{"compound": "CsO₃Cl", "space_group": "R3m", "method": "r2SCAN meta-GGA", "mean atomic volume [Å³/atom]": 19.4, "measured": "volume = 19.67 Å³/atom (298 K, diffraction)"}
{"compound": "bct Sn", "space_group": "I4/mmm", "method": "r2SCAN meta-GGA", "mean atomic volume [Å³/atom]": 27.1, "measured": "volume = 29.51 Å³/atom (diffraction)"}
{"compound": "diyttrium carbide (Y₂C)", "space_group": "R3̄m", "system": "-1.5% [0001] uniaxial strain", "method": "r2SCAN meta-GGA", "min. optical phonon freq. at Γ (imag. as negative) [1/cm]": 129.8}
{"compound": "TiAlRu₂", "space_group": "P4/mmm", "method": "DFT (PBEsol)", "average DOS within approximately ±0.2 eV of the Fermi level [states/eV per atom]": 0.630, "average Fermi velocity [10⁵ m/s]": 3.820, "isotropic shear modulus μ (Hill approximation) [GPa]": 105.0, "Hill Young's modulus EH [GPa]": 273.1, "elastic stiffness coefficient c11 [GPa]": 394.6, "elastic stiffness coefficient c12 [GPa]": 137.7}
{"compound": "zincblende beryllium selenide", "space_group": "F4̄3m", "system": "+1.5% [111] uniaxial strain", "method": "DFT (PBEsol)", "remark": "without LO-TO splitting", "highest optical phonon frequency at Γ [1/cm]": 506, "measured": "BeSe (F-43m): highest zone-centre phonon = 501 cm⁻¹ (film, Raman scattering)"}
{"compound": "zincblende SiGe", "space_group": "F4̄3m", "method": "DFT (PBEsol)", "remark": "without LO-TO splitting", "highest optical phonon frequency at Γ [1/cm]": 410, "measured": "Si0.5Ge0.5 (diamond-type random alloy, Fd-3m): highest zone-centre phonon = 490 cm⁻¹ (film, 300 K, Raman scattering)"}
{"compound": "rhombohedral sodium azide", "method": "r2SCAN meta-GGA", "electron effective mass [m₀]": 1.49}
{"compound": "VMn", "space_group": "Pm3̄m", "method": "r2SCAN meta-GGA", "average DOS within approximately ±0.2 eV of the Fermi level [states/eV per atom]": 0.268, "average Fermi velocity [10⁵ m/s]": 5.846}
{"compound": "Rh₃Ag", "space_group": "P4/mmm", "method": "DFT (PBEsol)", "resistivity ρ at 300 K [uOhm cm]": 7.1}
{"compound": "ScAlN₂", "space_group": "R3̄m", "system": "(0001) plane strained biaxially by +1.6%", "method": "DFT (PBEsol)", "lattice parameter a [Å]": 3.082, "unit-cell edge length c [Å]": 14.61, "density [g/cc]": 4.144, "mean NN distance [Å]": 2.132, "distance from scandium to the closest atom in its first coordination shell [Å]": 2.208, "distance from scandium to the furthest atom in its first coordination sphere [Å]": 2.208}
{"compound": "SnSi₇", "space_group": "R3m", "method": "DFT (PBEsol)", "incompressibility [GPa]": 82}
{"compound": "Mg₆BiSb₃", "space_group": "Cm", "method": "DFT (PBEsol)", "density [g/cc]": 4.558, "mean NN distance [Å]": 2.881, "lattice parameter a [Å]": 16.47, "lattice parameter b [Å]": 4.583, "unit-cell edge length c [Å]": 7.923, "lattice angle β of the conventional cell [deg]": 118.7}
{"compound": "CoRuAl₂", "space_group": "P4/mmm", "method": "DFT (PBEsol)", "remark": "doubtful", "average DOS within approximately ±0.4 eV of the Fermi level [states/eV per atom]": 0.560}
{"compound": "BaMg2Sb2", "space_group": "P-3m1", "method": "DFT (PBEsol)", "isotropic shear modulus μ (Hill approximation) [GPa]": 25.80, "Hill Young's modulus EH [GPa]": 63.59, "elastic stiffness coefficient c11 [GPa]": 75.11, "elastic stiffness coefficient c12 [GPa]": 23.31, "elastic stiffness coefficient c13 [GPa]": 22.94}
{"compound": "CdPbS2", "space_group": "P-4m2", "method": "DFT (PBEsol)", "mean atomic volume [Å³/atom]": 29.5}
{"compound": "W₄Ti", "space_group": "R3̄m", "method": "EAM (force field)", "elastic stiffness coefficient c44 [GPa]": 117.4, "VRH Poisson's ratio": 0.275, "aggregate compressional wave velocity VP [km s⁻¹]": 5.050, "vt (polycrystal) [km s⁻¹]": 2.812, "Debye temperature (elastic) [K]": 368.1}
{"compound": "SnSi₃", "space_group": "P4̄m2", "system": "(001) plane strained biaxially by +1.5%", "method": "DFT (PBEsol)", "isotropic shear modulus μ (Hill approximation) [GPa]": 46.03, "Hill Young's modulus EH [GPa]": 113.3, "elastic stiffness coefficient c11 [GPa]": 136.3, "elastic stiffness coefficient c12 [GPa]": 26.28, "elastic stiffness coefficient c13 [GPa]": 48.96}
{"compound": "B2 RhAl", "space_group": "Pm-3m", "system": "at 1.5 GPa", "method": "AM05", "mean atomic volume [Å³/atom]": 13.0}
{"compound": "antifluorite lithium sulfide", "system": "-3% [111] uniaxial strain", "method": "PET-OMAD-S (machine-learned potential)", "mean κ_lat (T = 300 K) [W m-1 K-1]": 12.76, "in-plane (⊥ c) lattice thermal conductivity at 300 K [W m-1 K-1]": 12.17, "κL along the c axis at 300 K [W m-1 K-1]": 13.92, "average lattice thermal conductivity of the isotopically pure crystal at 300 K [W m-1 K-1]": 13.24}
{"compound": "SrPd", "space_group": "Cmcm", "method": "DFT (PBEsol)", "density [g/cc]": 6.142, "mean NN distance [Å]": 2.937, "lattice parameter a [Å]": 4.215, "lattice parameter b [Å]": 11.15, "unit-cell edge length c [Å]": 4.463, "average Sr-site bond length (7 nearest neighbors) [Å]": 3.172, "measured": "a = 4.19, b = 11.31, c = 4.52 Å (on the paper's own axes)"}
{"compound": "hcp zinc", "system": "ε_biax = +2.4% in the (0001) plane, all other strains zero", "method": "DFT (PBE)", "out-of-plane (c-axis) ρλ product [10⁻¹⁶ Ω m²]": 7.022}
{"compound": "MgCdSe₂", "space_group": "R3m", "method": "DFT (PBEsol)", "incompressibility [GPa]": 50}
{"compound": "TiCoCu2", "space_group": "P4mm", "method": "DFT (PBEsol)", "remark": "without LO-TO splitting", "highest optical phonon frequency at Γ [1/cm]": 294}
{"compound": "NbGa₃", "space_group": "I4/mmm", "system": "(001) plane strained biaxially by -1.5%", "method": "DFT (PBEsol)", "lattice parameter a [Å]": 3.717, "unit-cell edge length c [Å]": 8.732, "density [g/cc]": 8.317, "mean NN distance [Å]": 2.628, "distance from niobium to the closest atom in its first coordination shell [Å]": 2.628, "distance from niobium to the furthest atom in its first coordination sphere [Å]": 2.867, "measured": "unstrained NbGa3 (D022, I4/mmm): a = 3.78, c = 8.71 Å"}